Calculated properties

formula, space group, functional, remark, result, experimental value
Ba3Ca2, Cmcm, r²SCAN, "metallic, and in good metals electrons carry most of the heat", B/G ratio 1.49; longitudinal acoustic velocity 2.66 km s⁻¹; transverse sound velocity 1.58 km s⁻¹; v_m 1.75 km s⁻¹; Debye temp. 136 K; amorphous limit of the lattice thermal conductivity 0.22 W/(m·K), -
NaOsO3, R3, r²SCAN, -, calculated E_g 2.0 eV, "NaOsO3 (Pnma): band gap = 0.1 eV (extrapolated to 0 K, by optical conductivity)"
Li2SnVBr6, R3, r2SCAN+U+rVV10, -, average Li Bader charge 0.91 e; average Sn Bader charge 1.20 e; average V Bader charge 1.36 e; average Br Bader charge -0.73 e, -
Rb2KAlF6, Fm-3m, r²SCAN, -, r²SCAN bandgap excluding SOC 7.62 eV, -
Zr8Al, I4/mmm, r²SCAN, -, unscreened Drude plasma energy 3.07 eV; lowest plasmon energy ħω_pl 16.21 eV; localized surface plasmon resonance quality factor −ε_1/ε_2 at 633 nm 0.29; solar absorptance α_s (opaque) 36 %; luminous transmittance T_lum for a 10 nm thin film 24 %; hyperbolic bandwidth 0.00 eV, -
Ba(ClO3)2, Fdd2, r²SCAN, -, B/G ratio 2.41; longitudinal acoustic velocity 3.88 km s⁻¹; transverse sound velocity 2.01 km s⁻¹; v_m 2.24 km s⁻¹; Debye temp. 260 K; amorphous limit of the lattice thermal conductivity 0.66 W/(m·K), -
Ba2AuAs2, C2/m, r2SCAN+rVV10, -, mean atomic volume 29 Å³/atom, -
Rh2NbSn, I4/mmm, r²SCAN, -, electric field gradient V_zz at Sn 9.77 ×10²¹ V/m²; asymmetry parameter of the electric field gradient at Sn 0.00, -
MnV4O12, C2, r2SCAN+U, -, calculated E_g 1.8 eV, -
Pr2Mn2O3Se2, I4/mmm, r²SCAN, -, T_N (without 4f moments) 170 K; mean-field ordering temperature excluding 4f moments 558 K; Weiss temperature neglecting the 4f magnetic moments -954 K; total magnon bandwidth W_mag 56 meV; speed of the fastest magnons 16 km s⁻¹, -
V7Zn, R-3m, r²SCAN, -, C11 226 GPa; C12 94.9 GPa; C13 103 GPa; C33 170 GPa; C44 51.7 GPa; C14 0.9 GPa, -
AgAuSe, Cc, r2SCAN+rVV10, -, E_f 0.0 eV per atom, -
Mg2Ag7, Cmcm, r²SCAN, -, average Mg Bader charge 1.56 e; average Ag Bader charge -0.45 e, -
Ni3Cr(PO4)4, Pm, r2SCAN+U, -, distance between the nearest phosphorus and oxygen atoms 1.50 Å; distance between the nearest chromium and oxygen atoms 1.90 Å; distance between the nearest nickel and oxygen atoms 1.90 Å, -
Cs2CaHg2Se4, C2/m, r2SCAN+rVV10, -, mean atomic volume 32 Å³/atom, -
Ca4PtAg3, P4/mmm, r²SCAN, -, mean atomic volume 24 Å³/atom, -
CsEuAsS3, P2_1/c, r2SCAN+rVV10, -, magnitude of e²qQ/h at the Eu site 197 MHz; highest NQR transition frequency for Eu 55.4 MHz; electric field gradient V_zz at As -18.7 ×10²¹ V/m²; asymmetry parameter of the electric field gradient at As 0.19; magnitude of e²qQ/h at the As site 141 MHz; highest NQR transition frequency for As 70.9 MHz, -
Cr2FeIrN, Pmm2, r²SCAN, -, B_0 190 GPa, -
Yb2(C2O4)(HPO3)2·4H2O, P-1, r²SCAN, -, energy above the hull (EAH) 109 meV per atom; cohesive energy per atom 4.69 eV per atom; mass density 3.65 g/cm3; SOC-corrected formation energy -1.721 eV per atom, -
CaZnOS, Pnma, HSE, -, calculated smallest direct gap 3.94 eV; calculated fundamental gap including spin–orbit effects 3.93 eV, "CaZnOS (P63mc): band gap = 4.27 eV (powder, diffuse reflectance)"
ThTiAsO, P4/nmm, r²SCAN, -, ρλ along the worst axis 250 ×10⁻¹⁶ Ω m², -
Y4GaSb, C2/c, r²SCAN, -, total magnetic moment per atom 0.4 μ_B/atom, -
Th3As2N2, C2/m, r²SCAN, -, energy above the hull (EAH) 0.0 meV per atom; cohesive energy per atom 6.53 eV per atom; mass density 9.18 g/cm3; SOC-corrected formation energy -1.801 eV per atom, -
Ni3TeO6, R3, r2SCAN+U, -, abs(m_spin) on Ni (SOC) 1.69 μ_B, -